Simulation summary

Hf3C2F in P-3m1, using the Hf3C2N cell parameters; r2SCAN (remark: without LO-TO splitting); highest optical phonon frequency at Γ 680 cm⁻¹
HgZn3SeTe3 in Amm2; HSE06; unit-cell edge length a 4.347 Å; b 8.699 Å; lattice constant c 12.29 Å; D_calc 6.134 g/cm³; average nearest-neighbor distance ⟨d_NN⟩ 2.620 Å; average distance from Zn to its 4 nearest neighbors 2.635 Å
BaSrTe2O8 in R-3; MACE-MPA-0+D3(BJ) (machine-learned potential); K_0 45 GPa
Rb2GaH5 in I4mm; WC (remark: without LO-TO splitting); highest optical phonon frequency at Γ 1678 cm⁻¹
CrFePd8Au2 in Fmmm; HISS (remark: not the ground state); electronic DOS in a window of about ±0.4 eV centered on the Fermi energy 0.330 states/eV per atom; spin polarization ratio near the Fermi energy -7.19 %; largest single-site spin moment (m_max) 3.726 Bohr magnetons; enthalpy of mixing ΔH_mix from the Pmmm end members FePd4Au and CrPd4Au 0.524 meV/atom
CaF2 in Pnma; PET-OMAD-S (machine-learned potential); isotropic shear modulus μ (Hill approximation) 31.72 GPa; Young's modulus (Voigt–Reuss–Hill average) 83.52 GPa; ν_H 0.317; longitudinal acoustic velocity (polycrystalline average) 5.774 km/s; polycrystalline transverse sound velocity 2.991 km/s; Debye temperature Θ_D from the average sound velocity 433.1 K; vs observed: CaF2 (Fm-3m): Young's modulus 110 GPa, Debye temperature 508 K (calorimetric, low-temperature heat capacity); CaF2 (fluorite, Fm-3m): Poisson's ratio 0.29, longitudinal speed of sound 6.66 km/s (polycrystal), transverse speed of sound 3.664 km/s (298 K, Hill average of single-crystal constants, pulse ultrasonic); CaF2 (phase not stated): shear modulus 43.9 GPa (polycrystal, 195 K, Hill average computed from single-crystal elastic constants)
TeSe2 in C2, -1% uniaxial strain along [010]; rVV10 (remark: doubtful: it relaxed to a cell whose proportions differ from the given one's by over 8%; without LO-TO splitting); highest optical phonon frequency at Γ 165 cm⁻¹
Al3Pb in Pm-3m; r2SCAN+rVV10 (remark: doubtful: the cell and its end members may not have kept one structure); enthalpy of mixing ΔH_mix with respect to pure Fm-3m lead and Fm-3m aluminum 374.8 meV/atom